Compound; Space group; System; observed; Functional; Remark; Result
Sr2ZrTiO6; Pmm2; -; -; DFT (PBE); -; "length of lattice vector a 4.060 Å; cell parameter along the b axis 8.034 Å; lattice constant c 4.179 Å; ρ 4.999 g cm⁻³; average distance from each atom to its closest neighbor 2.094 Å"
Li4 O10 Si2 Ti1 Zr1; P4mm, tetragonal; -1.2% (001) biaxial strain; -; PW91+U; -; average electron effective mass 1.87 m0
Ba1 Ru2 S1 Sb2; P4/mmm, tetragonal; -; -; WC; -; magnetization M 0.20 μ_B/atom
calcium lanthanum sulfide (CaLa2S4); I-42d, tetragonal; -; -; r2SCAN meta-GGA; -; ε_s 21.1
tungsten disulfide (WS2); -; 2D form; -; HSE03; -; calculated minimum vertical band gap 2.289 eV
In2CuSn; P-3m1; -; -; DFT-LDA; doubtful; mean Fermi speed 8.659 10⁵ m/s
ordered TaSe1.5S0.5; -; 2D form; -; PET-MAD-S 1.6 (machine-learned potential); -; min. optical phonon freq. at Γ (imag. as negative) 81.37 1/cm
Al2 Hf1 O6 Pb1; I-42m, tetragonal; -; -; SevenNet-l3i5 (machine-learned potential); -; min. optical phonon freq. at Γ (imag. as negative) -216.3 1/cm
aluminum fluoride (AlF3); Pm-3m, cubic; -3% (001) biaxial strain; unstrained AlF3 (R-3c): band gap = 11.0 eV (approximate value); DFT-LDA; -; calculated energy band gap 7.93 eV
wurtzite boron phosphide; -; -0.5% (0001) biaxial strain; unstrained BP (zinc blende, F-43m): highest zone-centre phonon = 794 cm⁻¹ (300 K, Raman scattering); PET-OMat-S (machine-learned potential); without LO-TO splitting; ω_max(Γ) 808 1/cm
Al4PAs2Sb; Amm2; -; -; PBEsol+D3(BJ); -; formation energy -0.28 eV/atom
tin (Sn); P6_3/mmc, hexagonal; -; Sn (I41/amd): volume = 27.05 Å³/atom (diffraction); DFT (PBEsol); -; V/N 34.8 Å³ per atom
calcium iodide (CaI2); Pnnm, orthorhombic; uniaxial [010] strain of -0.8%; unstrained CaI2 (P-3m1): refractive index = 1.8 (at 410 nm); r2SCAN meta-GGA; -; "min. optical phonon freq. at Γ (imag. as negative) 30.29 1/cm; direction-averaged optical dielectric constant 3.557; directionally averaged long-wavelength refractive index 1.886"
silica (SiO2); P6_222, hexagonal; +1.2% (0001) biaxial strain; unstrained SiO2 (α-quartz, P3121): electronic permittivity = 2.4; DFT (PBE); -; "min. optical phonon freq. at Γ (imag. as negative) 25.05 1/cm; direction-averaged optical dielectric constant 2.352"
Ag1 Cr1 S1 Se1; R3m, rhombohedral; -; -; MACE-MPA-0 (machine-learned potential); without LO-TO splitting; ω_max(Γ) 326 1/cm
Ca1 O6 Sc2 Zr1; R3, rhombohedral; -; -; HSE06 hybrid DFT; -; calculated minimum vertical band gap 6.139 eV
O5 V1 W1; I4mm, tetragonal; -; -; PET-OMat-S (machine-learned potential); -; V/N 17.5 Å³ per atom
ZrPtSi2; Pmn21; -; -; PET-OMat-S (machine-learned potential); -; V/N 15.9 Å³ per atom
trigonal Te; P3221; -3% uniaxial strain along [1-100]; unstrained Te (P3121): volume = 33.99 Å³/atom (diffraction); PET-OMat-S+D3(BJ) (machine-learned potential); -; V/N 32.5 Å³ per atom
O1 Pb4 Sb2; I4/mmm, tetragonal; -; -; LAK; doubtful: it includes the strain energy of another functional's geometry; formation energy -0.28 eV/atom
As1 Cl1 Mg1 Zn1; P3m1, trigonal; -; -; DFT-LDA; -; formation energy -0.54 eV/atom
zinc metavanadate (ZnV2O6); C2, monoclinic; +2.25% (001) biaxial strain, out-of-plane dimension fixed; -; DFT (PBEsol); -; "average distance from each atom to its closest neighbor 1.741 Å; minimum first-shell coordination distance d_min of Zn 1.920 Å"
Al2 Cu1 Ni1; P4/mmm, tetragonal; uniaxial [001] strain of +1%; -; revPBE; -; calculated energy band gap 0.00 eV
GeSSe; -; sheet, +3% biaxial strain in its plane; -; DFT (PBEsol); -; min. optical phonon freq. at Γ (imag. as negative) 130.9 1/cm